With HSE, we obtain for the yttrium zirconium nitride YZrN₂ (P4/mmm) a calculated band gap of 0.00 eV.

Calculations on Ti6C5S (C2/m) (at 9 GPa) with MS2 yield a calculated band gap of 0.00 eV.

Calculations on CoB₄O₇ (Cmcm) (AFM, alternating (001) planes) with r2SCANh yield a calculated band gap of 3.94 eV.

With HSE, we obtain for Ga₃Al₃P₂Sb₄ (Cm) a calculated band gap of 0.72 eV.

With HSE, we obtain for Ge₂MnSe₄ (C2/m) (all spins aligned parallel) a calculated band gap of 0.00 eV.

Calculations on C₄F₆ (R-3m) with HSE06+D3 yield a calculated band gap of 7.71 eV.

With HSE, we obtain for Mg2LaTaO6 (R-3) a calculated band gap of 5.92 eV.

With HSE, we obtain for CaV2O4 (Cmcm) (remark: not the ground state; doubtful) a calculated band gap of 0.28 eV. Measurements on CaV2O4 (Pnma) find an optical gap of 0.07 eV (onset of optical conductivity, optical conductivity from reflectivity).

Calculations on the Sc-Au-Zn compound Sc₃Au₂Zn₄ (C2/m) with HSE yield a calculated band gap of 0.00 eV.

With GW (G0W0@r2SCAN), we obtain for Ba2ZnS3 (Pnma) (+0.8% biaxial strain in the (001) plane) a calculated band gap of 3.25 eV. Measurements on unstrained Ba2ZnS3 (Pnma) find a band gap of 3.18 eV (powder, optical absorption spectrum).

With HSE, we obtain for ZnCdTe2 (P-4m2) (+1.5% uniaxial strain along [110]) a calculated band gap of 1.72 eV.

Calculations on Au8In (I4/mmm) with optB86b-vdW yield a calculated band gap of 0.00 eV.

With HSE, we obtain for Ba₂ZnAsBi (P2₁/m) a calculated band gap of 0.85 eV.

Calculations on ZrV3O6 (R-3) with HSE (remark: doubtful: the run may have ended in a false, metastable or unconverged electronic or spin state) yield a calculated band gap of 2.35 eV.

Calculations on the chromium rhodium carbide Cr₂Rh₂C (R-3m) with GGA-PBEsol yield a calculated band gap of 0.00 eV.

Calculations on ZnMnAsO (P4/nmm) (moments alternating up-down-up-down) with r²SCAN yield a calculated band gap of 0.00 eV.

Calculations on the barium tantalum titanium oxide Ba₂TaTiO₆ (P4/mmm) with HSE yield a calculated band gap of 0.00 eV.

Calculations on BaSiP₂O₈ (C2/m) with DD-r2SCANH yield a calculated band gap of 9.44 eV.

Calculations on tetragonal ZnV₂O₄ (P = 4 GPa) with GGA-PBEsol yield a calculated band gap of 0.00 eV.

Calculations on the tungsten tin selenide WSn₂Se₆ (P-6m2) (using the WMo₂Se₆ cell parameters) with HSEsol yield a calculated band gap of 0.00 eV.

Calculations on Y2ScGaN4 (C2) with MN15 yield a calculated band gap of 3.08 eV.

Calculations on the scandium silicide ScSi₂ (I4/mmm) with HSE yield a calculated band gap of 0.00 eV.

Calculations on the Sc-Cr-W compound ScCrW₄ (Cm) (P = 1.5 GPa) with GGA-PBEsol yield a calculated band gap of 0.00 eV.

With rMS-RPBEl, we obtain for Mo4Ru3Al (Pmmm) (on the lattice of Ti4Ru3Al) a calculated band gap of 0.00 eV.